Computed values

Formula, Space group, Case, Theory, Remark, Result, experiment
CaGa2O4, P21/m, -, DFT-HSE06, -, computed direct band gap 5.239 eV, -
CsGaS₂, #5, lattice fixed to that of CsGaSe₂, DFT-HSE06, -, computed direct band gap 3.869 eV, -
MgZnO₂, #141, -1.6% axial strain in the [001] direction, DFT-HSE06, -, computed band-gap energy 3.85 eV, "Mg0.5Zn0.5O (alloy): band gap 4.5 eV (film, metastable solid solution)"
wurtzite silicon carbide, -, strained +1.2% in shear between [112̄0] and [11̄00], DFT-PBEsol, without LO-TO splitting, highest phonon wavenumber at q = 0 (without LO–TO splitting) 828 cm^-1, "unstrained SiC (3C (zinc blende), F-43m): highest zone-centre phonon 797.5 cm⁻¹ (292 K, FTIR reflectance)"
β-gallium(III) oxide, -, +1.5% isotropic strain within the (010) plane, DD-r2SCANH, -, computed band-gap energy 5.26 eV, "unstrained Ga2O3 (β, C2/m): band gap 4.8 eV (298 K)"
CrPd₂Ni₃P₃, #38, -, rVV10, -, D(E) averaged from about 0.4 eV below to about 0.4 eV above EF 0.498 states/eV per atom; spin polarization P close to the Fermi level 1.39 %; maximum spin magnetic moment on a single atom 1.894 μB; ΔE_mix vs. P6̄2m PdNiP and P6̄2m CrNiP -19.62 meV/atom, -
Ca₂Pd₄SiGeAs₂, #38, -, DFT-r2SCAN, -, D(E) averaged from about 0.4 eV below to about 0.4 eV above EF 0.434 states/eV per atom; highest Γ-point phonon frequency of the simulation cell 343.4 cm^-1; ΔE_mix vs. I4mm CaPd₂SiAs and I4mm CaPd₂GeAs -0.803 meV/atom, -
Cs₂NaAuO, #123, -, r2SCANh, -, computed band-gap energy 1.60 eV, -
Ta₃Ir₂NiZnAl₂, #38, -, MACE-MPA-0 (machine-learned potential), -, minimum optical phonon frequency ω_min at the Γ point (imaginary modes negative) 68.19 cm^-1, -
Ba₂LaNbO₆, #148, "+1.6% biaxial strain in (0001), no Poisson relaxation", DFT-HSE06, -, computed band-gap energy 4.57 eV, -
KRbLi₂I₄, #38, -, rSCAN, -, E_f -1.65 eV/atom, -
V₂Au, #12, -0.8% axial strain in the [001] direction, PET-OMat-S (machine-learned potential), -, minimum optical phonon frequency ω_min at the Γ point (imaginary modes negative) 92.59 cm^-1, -
TaGeP, #129, -, DFT-HSE06, -, E_f -0.54 eV/atom, -
Al₂TeSe₄, #87, "+2% biaxial strain in (001), no Poisson relaxation", DFT-PBEsol, -, energy difference ΔE with respect to the unstrained lattice 2.336 meV/atom; half-trace of the in-plane stress tensor (compression negative) 0.766 GPa, -
RbKMgGeO₄, #82, -, r2SCAN+D3(BJ)-ATM, -, hole effective mass (harmonic mean over directions) 2.731 mₑ; highest Γ-point phonon frequency of the simulation cell 808.0 cm^-1; ΔE_mix vs. I4̄ K₂MgGeO₄ and I4̄ Rb₂MgGeO₄ 11.99 meV/atom, -
Ag₂ScGaSSe₃, #1, -, SG4, doubtful, conduction-band effective mass 0.79 mₑ, -
Ga₄AlP₃As₂, #160, -1.5% isotropic strain within the (101̄0) plane, DFT-r2SCAN, -, average volume per atom 20.8 A^3/atom, -
AlBP₂, #156, under an applied pressure of 6 GPa, DFT-HSE06, -, computed direct band gap 2.301 eV, -
CoNiSn₄, #123, -, DFT-PBEsol, -, average volume per atom 19.3 A^3/atom, -
Li2SnO3, C2/c, -, DFT-PBEsol, -, highest Γ-point phonon frequency of the simulation cell 638.9 cm^-1, -
Na₂BaSnCl₆, #146, -, PET-OMAD-S (machine-learned potential), -, B0 21 GPa, -
Hg₂SiSe₃S, #1, -, DFT-PBEsol, -, computed band-gap energy 0.82 eV, -
KNa₂RbAg₂Bi₂, #6, -, DFT-PBEsol, -, E_f -0.25 eV/atom, -
Cs₂CdCl₃I, #107, -, DFT (LDA), without LO-TO splitting, highest phonon wavenumber at q = 0 (without LO–TO splitting) 227 cm^-1, -